Calculated properties

Calculations on GaAlAs2Sb4 (space group Cm, No. 8) with DFT-PBEsol (remark: without LO-TO splitting) yield a highest optical phonon frequency at Γ of 247 1/cm.
With rVV10, we obtain for copper(II) metasilicate (space group Pmma, No. 51) (+1% biaxial (001) strain at constant perpendicular cell length) (remark: not the ground state; without LO-TO splitting) a highest optical phonon frequency at Γ of 1017 1/cm.
Calculations on MoGeSi (space group Fdd2, No. 43) with DFT-PBEsol (remark: without LO-TO splitting) yield a highest optical phonon frequency at Γ of 362 1/cm.
Calculations on Al4CO4 (space group Cmc21) (+2% uniaxial strain along [010], other dimensions held) with DFT (r2SCAN) (remark: without LO-TO splitting) yield a highest optical phonon frequency at Γ of 901 1/cm.
With hybrid DFT (HSE06), we obtain for Ca2Si (space group Fm-3m) (remark: without LO-TO splitting) a highest optical phonon frequency at Γ of 225 1/cm.
Calculations on Cu2CaGeTe4 (space group I-42m, No. 121) ((100)-plane biaxial strain: -1.6%) with PET-OMat-S+D3(BJ) (machine-learned potential) (remark: without LO-TO splitting) yield a highest optical phonon frequency at Γ of 236 1/cm.
With LC-ωPBE, we obtain for Li2GeSSe2 (space group Imm2, No. 44) (remark: without LO-TO splitting) a highest optical phonon frequency at Γ of 385 1/cm.
Calculations on MgInAlTe4 (space group I-4, No. 82) (uniaxial [100] strain of +2%) with DFT (r2SCAN) (remark: without LO-TO splitting) yield a highest optical phonon frequency at Γ of 316 1/cm.
Calculations on CeSnO4 (space group P4/mmm, No. 123) ((001)-plane biaxial strain: -1.5%) with SevenNet-l3i5 (machine-learned potential) (remark: without LO-TO splitting) yield a highest optical phonon frequency at Γ of 592 1/cm.
With PET-MAD-S 1.6 (machine-learned potential), we obtain for CuI (space group F-43m) (on the lattice of CuAt) (remark: without LO-TO splitting) a highest optical phonon frequency at Γ of 99 1/cm. In experiments on unstrained CuI (F-43m), the highest zone-centre phonon is 133 cm⁻¹ (single crystal, 80 K, Raman).
With DFT-PBEsol, we obtain for CdGa4Sb4Se (space group R3m, No. 160) (remark: without LO-TO splitting) a highest optical phonon frequency at Γ of 237 1/cm.
Calculations on NaICl2 (space group P63/mmc) with PBEsol+D3(BJ) (remark: without LO-TO splitting) yield a highest optical phonon frequency at Γ of 304 1/cm.
Calculations on In3GaSb4 (space group P-43m, No. 215) with PET-MAD-S 1.6 (machine-learned potential) (remark: without LO-TO splitting) yield a highest optical phonon frequency at Γ of 193 1/cm.
Calculations on Ti2Nb2N3 (space group I4/mmm, No. 139) with hybrid DFT (HSE06) (remark: without LO-TO splitting) yield a highest optical phonon frequency at Γ of 618 1/cm.
With hybrid DFT (HSE06), we obtain for HfNi2Si2 (space group I4/mmm, No. 139) (at 5 GPa) (remark: without LO-TO splitting) a highest optical phonon frequency at Γ of 526 1/cm.
Calculations on CsTiO6Cl (space group P312, No. 149) ((0001)-plane biaxial strain: -2.4%) with DFT (r2SCAN) (remark: without LO-TO splitting) yield a highest optical phonon frequency at Γ of 801 1/cm.
Calculations on CaIr2SiPb (space group I4mm) (on the lattice of CaIr2SiGe) with PET-OMAD-S (machine-learned potential) (remark: without LO-TO splitting) yield a highest optical phonon frequency at Γ of 480 1/cm.
Calculations on BC8 elemental silicon (at 6 GPa) with DFT (LDA) (remark: without LO-TO splitting) yield a highest optical phonon frequency at Γ of 513 1/cm. When Si (diamond cubic, Fd-3m) at ambient pressure is measured, the highest zone-centre phonon is 520.4 cm⁻¹ (Raman spectroscopy).
With DFT (r2SCAN), we obtain for CdZn2S2Se (space group Imm2, No. 44) (remark: without LO-TO splitting) a highest optical phonon frequency at Γ of 311 1/cm.
Calculations on HfZrSe3Te (space group P3m1, No. 156) with rev-vdW-DF2 (remark: without LO-TO splitting) yield a highest optical phonon frequency at Γ of 250 1/cm.
With rev-vdW-DF2, we obtain for PbTe (space group P63/mmc) (+2.4% biaxial strain in the (11-20) plane, other dimensions held) (remark: without LO-TO splitting) a highest optical phonon frequency at Γ of 96 1/cm. Measurements on unstrained PbTe (rock salt, Fm-3m) find a highest zone-centre phonon of 18 cm⁻¹ (5 K, optical spectroscopy).
Calculations on zincblende zinc telluride ((001)-plane biaxial strain: -0.5%) with DFT-PBEsol (remark: without LO-TO splitting) yield a highest optical phonon frequency at Γ of 183 1/cm. Measurements on unstrained ZnTe (zinc blende, F-43m) find a highest zone-centre phonon of 177 cm⁻¹ (single crystal, 300 K, off-resonance Raman).
With DFT (r2SCAN), we obtain for BaAg2F8 (space group I422, No. 97) (remark: without LO-TO splitting) a highest optical phonon frequency at Γ of 586 1/cm.
Calculations on Sn4S6SeTe (space group R3m, No. 160) with PET-OMat-S (machine-learned potential) (remark: without LO-TO splitting) yield a highest optical phonon frequency at Γ of 288 1/cm.